RuCoNi2 (F-43m) was studied in LDA (VWN), where its net magnetization equals 0.71 μB/atom.

beta-tridymite SiO2 (P63/mmc) (+2% biaxial strain in the (0001) plane) was studied in CHGNet 0.3.0 (machine-learned potential), where its cell volume per atom equals 17.7 Å³/atom. Experimentally, unstrained SiO2 (P63/mmc) has a volume of 15.23 Å³/atom (diffraction).

Within PET-OMat-S (machine-learned potential), HfWVC3 (P-3m1) (P-3m1 configuration, 0% heteroatomic pairs) is found to have a cell volume per atom of 10.7 Å³/atom.

TiNbAlC (P-6m2) (ε_[0001] = +3%, uniaxial) was studied in DFT (PBEsol), where its lattice constant a equals 3.034 angstrom, its length of lattice vector c equals 14.21 angstrom, its D_calc equals 5.271 g/cm^3, its mean nearest-neighbour (NN) spacing equals 2.319 angstrom, its minimum first-shell coordination distance d_min of Al equals 2.915 angstrom and its maximum distance from Al to its first-shell neighbors equals 3.034 angstrom.

Within PBE+D3(BJ), WSnS3Se (P3m1) ((0001) plane strained biaxially by -2%) is found to have a cell volume per atom of 19.8 Å³/atom.

Within PBE+D3, anti-Ruddlesden-Popper Ca4Sb2O (I4/mmm) is found to have a computed lowest direct bandgap of 1.163 eV.

VNbO4 (Cmmm) (on the lattice of TaNbO4) was studied in DFT (PBEsol), where its net magnetization equals 0.28 μB/atom.

Within LAK, ordered Sn0.5Ge0.5 (P-6m2) ((11-20) plane strained biaxially by +1%) is found to have a density of states within about 0.2 eV of the Fermi energy of 0.009 states/eV per atom.